Computed values

With r2SCAN, we obtain for NbGe₂O₆ [P3̄1m] a νH of 0.282, a longitudinal sound velocity vl (polycrystalline) of 8.300 km s⁻¹, an isotropic aggregate VS of 4.573 km s⁻¹ and an elastic Debye temperature θD of 700.2 K.
With r2SCAN, we obtain for SnAu₅Mg [P4/mmm] a density of 13.81 g cm⁻³, an average nearest-neighbour interatomic distance of 2.869 Å, a cell length a of 4.063 Å, a length of lattice vector c of 8.218 Å and an avg. 1NN shell distance (Au site) of 2.890 Å.
With PBEsol, we obtain for La4Ti3O12 [R-3] (-0.8% biaxial strain in the (0001) plane) an electron effective mass m* of 1.63 mₑ.
With LDA, we obtain for Si [C2/m] an average volume per atom of 20 A^3/atom. In the lab, Si (Fd-3m) shows a volume of 20.02 Å³/atom (diffraction).
With PBEsol, we obtain for HfAg₃NaTe₄ [P4̄3m] (+1.6% axial strain in the [001] direction) a directional harmonic mean hole mass ⟨1/mh*⟩⁻¹ of 0.466 mₑ, a strain energy of 0.669 meV atom⁻¹ and a uniaxial tensile stress (negative in compression) of 0.469 GPa.
Calculations on Zn₃Rh₄Sb [I4/mmm] with PET-MAD-S 1.6 (machine-learned potential) yield an elastic stiffness c44 of 83.69 GPa, a νH of 0.307, a longitudinal sound velocity vl (polycrystalline) of 5.011 km s⁻¹, an isotropic aggregate VS of 2.643 km s⁻¹ and an elastic Debye temperature θD of 364.0 K.
Calculations on Sn₃Hf₂Te₁₀ [P3̄m1] with rev-vdW-DF2 yield an electronic density of states near the Fermi level (within about 0.4 eV) of 0.471 states/eV per atom.
Calculations on bornhardtite (Co₃Se₄) with PBEsol yield an electronic density of states near the Fermi level (within about 0.4 eV) of 0.677 states/eV per atom, a Voigt–Reuss–Hill shear modulus of 40.86 GPa, a Hill-averaged Young's modulus of 110.9 GPa, an elastic stiffness c11 of 180.8 GPa, an elastic stiffness c12 of 103.1 GPa and an elastic stiffness c44 of 42.24 GPa.